Computed values

cubic hafnium dioxide (space group Fm-3m) by revPBE → calculated smallest direct gap 3.947 eV; vs observed: HfO2 (monoclinic, P21/c): smallest direct gap = 5.61 eV (powder, 300 K, diffuse reflectance)
moissanite-6H (silicon carbide), initial space group P63mc, form 2 by MACE-MPA-0 (machine-learned potential) → energy relative to the R3m structure 0.19 meV/atom
GeSi2 (space group P3m1), -2.4% biaxial strain in the (11-20) plane by PET-OMAD-S (machine-learned potential) → lowest optical phonon at the zone centre (negative if imaginary) 63.01 cm⁻¹
lutetium nickel borocarbide (space group I4/mmm), uniaxial [110] strain of +1.5% by DFT-PBEsol → density of states within about 0.2 eV of the Fermi level 0.482 states/eV per atom, energy relative to the unstrained cell 2.094 meV/atom, uniaxial stress, positive in tension 4.297 GPa
GeTi2O6 (space group C2) by DFT-PBEsol (remark: doubtful) → volume 17 Å³/atom
ScInAlN3 (space group Imm2) by DFT (LDA) → calculated smallest direct gap 1.973 eV
gallium orthophosphate (space group I-4), constrained to the AlPO4 lattice by DFT-r2SCAN → bulk modulus 24 GPa
InAu2 (space group P6_3/mmc) by WC (remark: doubtful: it includes the strain energy of another functional's geometry) → energy of formation -0.1 eV/atom
perovskite sodium antimonate (space group Pnma), relaxed from Pna2_1 by HSE03 → calculated smallest direct gap 2.726 eV; vs observed: NaSbO3 (ilmenite, R-3): band gap = 3.6 eV
FeCo (space group Cm) by DFT-PBEsol → shortest distance from Fe to its first shell of neighbours 2.405 Å, longest distance from Fe to its first shell of neighbours 2.431 Å
LuSnPBr (space group R3m), +1.5% uniaxial strain along [0001] by rVV10 → density of states within about 0.2 eV of the Fermi level 0.601 states/eV per atom, mean Fermi velocity 2.346 10⁵ m/s, energy relative to the unstrained cell 0.620 meV/atom, uniaxial stress, positive in tension 0.458 GPa
Cs2Pb2BrCl5 (space group I4/mmm) by DFT-PBEsol → volume 36 Å³/atom
NaTl-type CdLi (space group Fd-3m) by DFT (LDA) → density of states within about 0.2 eV of the Fermi level 0.308 states/eV per atom, mean Fermi velocity 10.72 10⁵ m/s
Ni3La (space group R-3m), (0001) in-plane biaxial strain of -0.5% by DFT-PBEsol → lattice constant a 4.942 Å, lattice constant c 24.74 Å, density 8.995 g/cm³, mean distance to the nearest neighbour 2.551 Å, shortest distance from La to its first shell of neighbours 2.848 Å, longest distance from La to its first shell of neighbours 3.414 Å; vs observed: unstrained Ni3La (R-3m): a = 5.084, c = 25.106 Å
Ru3TiO8 (space group C2/m) by r2SCAN+rVV10 → density of states within about 0.4 eV of the Fermi level 0.640 states/eV per atom
rocksalt lithium bromide (space group Fm-3m) by PW91 → volume 21 Å³/atom; vs observed: volume = 20.81 Å³/atom (diffraction)
barium indium niobate (space group P4/mmm) by DFT-PBE → density 6.441 g/cm³, mean distance to the nearest neighbour 2.204 Å, lattice constant a 4.179 Å, lattice constant c 8.537 Å, mean distance from the Nb site to its 2 nearest neighbours 1.939 Å
LiRhPtBi (space group F-43m) by DFT-PBEsol → energy of formation -0.2 eV/atom
WTi3C4 (space group R-3m), -2% biaxial strain in the (0001) plane by DFT-PBEsol → density of states within about 0.2 eV of the Fermi level 0.260 states/eV per atom, energy relative to the unstrained cell 16.00 meV/atom, mean in-plane stress, positive in tension -13.15 GPa
tantalum ditelluride (space group R3m) by optB88-vdW → density of states within about 0.2 eV of the Fermi level 0.874 states/eV per atom, mean Fermi velocity 2.694 10⁵ m/s, Drude plasma energy (mean over directions) 2.692 eV, Drude plasma energy (in the basal plane) 3.196 eV, Drude plasma energy (along c) 1.145 eV, resistivity times mean free path, ρλ (mean over directions) 19.06 10⁻¹⁶ Ω m²; vs observed: TaTe2 (C2/m): plasma energy = 2.83 eV (in the basal plane, 300 K, ab-plane reflectance)
Ti3ZrSr4O12 (space group Pmmm) by PET-MAD-S 1.6 (machine-learned potential) → volume 13 Å³/atom
Zn3CdSe3Te (space group Pmm2), [010], [100] shear strain component = +1.8% by PET-OMAD-S+D3(BJ) (machine-learned potential) → energy relative to the unstrained cell 0.351 meV/atom, shear stress 0.248 GPa
VAlSe4 (space group I-4), (001) in-plane biaxial strain of -1.2% by PET-OMAD-S+D3(BJ) (machine-learned potential) → volume 23 Å³/atom
ZnCdMgO3 (space group P3m1), (0001) in-plane biaxial strain of -0.5% by DFT-PBEsol → lowest optical phonon at the zone centre (negative if imaginary) 30.48 cm⁻¹